mTASK predicts that Rb₂CsTeH (space group P4/mmm, tetragonal) has a hole mass (harmonic mean over directions) of 1.099 m_e.
HSE06 predicts that Ga4Al2NSb5 (space group P3m1) has a density of states within about 0.4 eV of the Fermi level of 0.086 states/eV per atom.
PET-MAD-S 1.6 (machine-learned potential) predicts that Hf₂AlSi₂ (space group Immm, orthorhombic) (+0.8% biaxial strain in the (010) plane) has a lowest optical phonon at the zone centre (negative if imaginary) of 90.46 cm⁻¹.
rVV10 gives Au₄Se₄Br₃Cl (space group P1, triclinic) (remark: doubtful) a hole mass (harmonic mean over directions) of 1.343 m_e.
optB88-vdW predicts that Lu₃GeSe₂ (space group Immm, orthorhombic) has a volume of 23 Å³ per atom.
PBEsol gives LaSCl (space group Pnma, orthorhombic) a mean electronic relative permittivity of 6.549 and a long-wavelength refractive index (mean over directions) of 2.559.
PET-OMAD-S (machine-learned potential) predicts that MoAs₂ (space group C2/m, monoclinic) (at 20 GPa) has a shear modulus (Hill average) of 116.9 GPa, a Young's modulus (Hill average) of 302.1 GPa, a Poisson's ratio (Hill average) of 0.292, a longitudinal speed of sound in a polycrystal of 6.585 km/s, a transverse speed of sound in a polycrystal of 3.572 km/s and an elastic Debye temperature of 482.8 K.
LDA gives 1T-PdSe₂ (remark: without LO-TO splitting) a top optical phonon of 233 cm⁻¹. In the lab, PdSe2 (orthorhombic puckered pentagonal layered, Pbca) shows a highest zone-centre phonon of 271.5 cm⁻¹ (300 K, Raman).
AM05 gives TaVCu6Zn4 (space group I4/mmm) a calculated band gap of 0.0 eV.
rVV10 gives S (space group P3₂21, trigonal) (-0.75% uniaxial strain along [0001]) (remark: doubtful: it relaxed to a cell whose proportions differ from the given one's by over 8%; without LO-TO splitting) a top optical phonon of 473 cm⁻¹. Measurements on unstrained S (Fddd) find a highest zone-centre phonon of 477 cm⁻¹ (the highest of the modes with A_g symmetry, below 20 K, by vibrational spectroscopy).
G0W0+BSE predicts that NaLi₃B₂F₁₀ (space group C2/m, monoclinic) (+1% biaxial strain in the (001) plane, other dimensions held) has a binding energy of the lowest direct exciton of 2.271 eV, an energy of the lowest bright exciton of 10.31 eV and a refractive index at 589 nm with excitons of 1.314.
PET-OMat-S (machine-learned potential) predicts that AgAl₂B₆ (space group P6/mmm, hexagonal) has a bulk modulus of 201 GPa.
r2SCAN gives VMoIrCu (space group Pmmm, orthorhombic) a resistivity at 300 K of 17 μΩ cm.
MACE-MPA-0 (machine-learned potential) predicts that CoGa₂ (space group P4/mmm, tetragonal) (+2% biaxial strain in the (110) plane) has an energy relative to the unstrained cell of 7.375 meV/atom and a mean in-plane stress, positive in tension of 3.847 GPa.
DD-RSH-CAM predicts that CuGaC₄N₄ (space group P4̄3m, cubic) (+0.75% uniaxial strain along [111]) has a calculated smallest direct gap of 7.474 eV.
PBEsol gives Cs₂MoF₅ (space group P4/mmm, tetragonal) (remark: not the ground state) a bulk modulus of 23 GPa.
HSE06+D3(BJ) predicts that HfZrS₃Se (space group Cm, monoclinic) has a volume of 22 Å³ per atom.
PBEsol gives Hf₂BSe (space group R3m, rhombohedral) (on the lattice of Hf2CSe) a resistivity from phonons at 300 K (in the basal plane) of 23.98 μΩ cm, a resistivity from phonons at 300 K (along c) of 49.85 μΩ cm, an electron-phonon coupling constant λ of 0.398 and an electrons' mean free path at 300 K of 5.520 nm.
optB86b-vdW+U predicts that Eu4Sb2O (space group I4/mmm) has a net moment of 4.0 μB per atom.
HSE06+D3(BJ) gives Pt₃TeS₂Se₃ (space group P3m1, trigonal) (remark: doubtful: it relaxed to a cell whose proportions differ from the given one's by over 8%) a calculated band gap of 0.0 eV.
r2SCAN predicts that MoGeO₂ (space group R3̄m, rhombohedral) has a lattice constant a of 2.802 Å, a lattice constant c of 20.77 Å, a density of 7.077 g/cm³, a mean distance to the nearest neighbour of 2.107 Å, a shortest distance from O to its first shell of neighbours of 2.103 Å and a longest distance from O to its first shell of neighbours of 2.118 Å.
HSE06 predicts that Zr2Nb2CoIrSi4 (space group C222) has a density of states within about 0.2 eV of the Fermi level of 0.403 states/eV per atom, a spin polarisation near the Fermi level of 2.72 % and a largest spin moment on one atom of 1.854 μB.
r2SCAN+rVV10 gives CdSnGe2O6 (space group R3) a volume of 13 Å³ per atom.
HSE06+D3(BJ) predicts that Ga₂SeS₄ (space group C2/m, monoclinic) has a bulk modulus of 27 GPa.